Crystal & Space group & System & measured & Theory & Computed minimum direct band gap [eV] \\
\hline
γ-TaNO & - & (100) surface, film thickness 12.4 Å & bulk TaNO (C2/m): smallest direct gap = 2.59 eV (powder, optical) & PBEsol & 2.399 \\
ScGe2SbSe5 & P3m1, No. 156 & - & - & vdW-DF-C09 & 0.722 \\